Computed values

Al2 Cu1 O4 (I41/amd, No. 141), Au_Cu defect, 1 in 4; PBEsol+SOC; average DOS within approximately ±0.4 eV of the Fermi level: 0.514 states/eV per atom; net magnetic moment of the simulation cell (spin only): 3.636 μB; largest single-site spin moment (m_max): 0.640 μB; magnitude of the largest atomic orbital magnetic moment: 0.195 μB
Lu1 O6 Sc1 Y2 (P21/c, No. 14), (0 0 1) facet, 8.6 Å film; PBEsol; ionisation energy: 5.52 eV
In1 Ir2 Sc1 (Fm-3m, No. 225), Sn_In defect, 1 in 8; r2SCAN; unit-cell parameter a: 6.418 Å; avg. dopant–NN distance (8 neighbors): 2.761 Å; change in cell volume per atom: 0.089 %
L12 Pt3Sn (Pm-3m, No. 221), Ca_Sn defect, 1 in 8; OFR2 (remark: doubtful: it includes the strain energy of another functional's geometry); substitution energy E_sub: -0.97 eV
NaIO3 (Pnma), neutral Na vacancy, 40-atom cell; r2SCAN0; calculated HOMO-LUMO energy gap ΔEHL: 3.505 eV; net magnetic moment of the simulation cell (spin only): 1 μB; largest single-site spin moment (m_max): 0.491 μB
Fe1 N2 (Pnnm, No. 58); PBEsol; average DOS within approximately ±0.4 eV of the Fermi level: 0.880 states/eV per atom; spin polarisation near the Fermi level: -9.17 %; Hill-averaged shear modulus GH: 217.8 GPa; modulus of elasticity (Hill average): 533.0 GPa; largest single-site spin moment (m_max): 0.068 μB; isotropic Poisson ratio (VRH): 0.224
Hg5 Mn2, slab model of the (100) surface, about 10 Å thick, with Au for the outermost Hg; HSE06; net magnetization: 1.29 μB/atom
S4 Te1 Zr1, neutral Zr_Te defect in a sheet, 36-atom cell; PBEsol; conduction band minimum below the vacuum level: 4.86 eV
Fe6 Ga1 Ge1 (P-6m2, No. 187), neutral V_Fe defect (site 1 of 2), 24-atom cell; PBEsol; average DOS within approximately ±0.4 eV of the Fermi level: 0.831 states/eV per atom; spin polarisation near the Fermi level: -17.65 %; net magnetic moment of the simulation cell (spin only): 35.39 μB; largest single-site spin moment (m_max): 2.201 μB
In1 La1 Pd1 Pt1 (R3m, No. 160), (11-20) facet, 9.2 Å film; HSE12s+SOC; workfunction: 3.84 eV
CdZn6Se7 (R3m), neutral O interstitial, 42-atom cell; r2SCAN; largest displacement magnitude among host-lattice atoms: 0.493 Å
Cu2 Ge1 S3 (Imm2, No. 44), (1 0 0) facet, 7.5 Å film; PBEsol (remark: doubtful: the gap is so narrow that the bands may be crossed or inverted); calculated minimum direct band gap: 0.124 eV; vs lab value: bulk Cu2 Ge1 S3 (Cc): band gap = 1.59 eV (exciton photoluminescence)
Cl1 In1 Sb2 Se4 (P-1, No. 2); PBEsol (remark: doubtful); directionally averaged hole effective mass (harmonic mean): 0.691 m0
Si2 Ti1 (P3212, No. 153), Re_Ti defect, 1 in 9; r2SCAN+SOC; average DOS within approximately ±0.4 eV of the Fermi level: 0.321 states/eV per atom
Hf3TiPt6 (Amm2); PBEsol; mean atomic volume: 16.8 Å3/atom
Ag7 Pd2 (P-31m, No. 162); r2SCAN; mean atomic volume: 16.6 Å3/atom
La2 Pt3 Sc1 Si4 (P-4m2, No. 115), neutral Pt_i defect, 30-atom cell; HSE06; average DOS within approximately ±0.4 eV of the Fermi level: 0.319 states/eV per atom
Ca1 Pb4 S5 (Immm, No. 71), (0 1 0) facet, 8.8 Å film; SG4; surface energy: 0.31 J m⁻²
LuNbO4 (C2/m), (001) surface, 13.5 Å film; HISS+SOC; conduction band minimum below the vacuum level: 3.55 eV
As3 Ga1 In2 (P21, No. 4), neutral As_i defect, 24-atom cell; r2SCAN; net magnetic moment of the simulation cell (spin only): 0.925 μB; largest single-site spin moment (m_max): 0.176 μB
ScZrP2 (P4/mmm), (110) surface, 5.2 Å film; HSE12s (remark: doubtful: it includes the strain energy of another functional's geometry); surface energy: 0.86 J m⁻²
Bi1 Br1 Cl1 O4 Sb1 Sr2 (Pm, No. 6); MACE-MPA-0 (machine-learned potential); compression modulus: 35 GPa
Nb1 O4 V1 (Cmcm, No. 63); PBEsol; net magnetization: 0.33 μB/atom
C2 La1 Na1 O6 (Pmc21, No. 26), B_C defect (site 1 of 2), 1 in 8; r2SCAN (remark: doubtful); net magnetic moment of the simulation cell (spin only): 1 μB